Computed values

DFT-HSE06 predicts that CsNaSe [P4/nmm] has a calculated E_gap of 3.0 eV.

DFT-r2SCAN gives Mo2AlSi3 [C2] a ΔHf of -0.4 eV/atom.

r2SCAN+rVV10 predicts that SnSb2Te4 [R3m] has a crystallographic density Dx of 6.34 g/cm³, an E_compound − E_competing phases of 8 meV/atom, a cohesive energy Ec of 2.89 eV/atom and a density of states at the Fermi level of 0.02 per eV per atom. In the lab, SnSb2Te4 (trigonal, R-3m) shows a density of 6.493 g/cm³ (calculated from lattice parameters).

DFT-r2SCAN predicts that LaNiAs [P63/mmc] has a magnetic moment per atom of 0.0 μ_B/atom.

DFT-HSE06 predicts that proustite (Ag3AsS3) has a calculated E_gap of 1.9 eV. As measured, it has an optical gap of 2.01 eV (with the transitions taken as indirect, at an unstated temperature, from a Tauc plot).

vdW-DF3-opt2 predicts that TlOsOBr4 [C2/m] has an atomic volume of 24 Å3/atom.

DFT-PBE gives NiV5N4 [P-6m2] a bulk modulus K of 275 GPa.

DFT-r2SCAN predicts that K2PdAs2 [Cmcm] has a site magnetic moment (max.) of 0.10 μ_B, a saturation magnetisation μ_0M_s of 0.05 T, a magnitude of the spin polarization at the Fermi level of 38 % and a ferromagnetic stabilization energy relative to the lowest competing magnetic order of 15.3 meV per magnetic atom.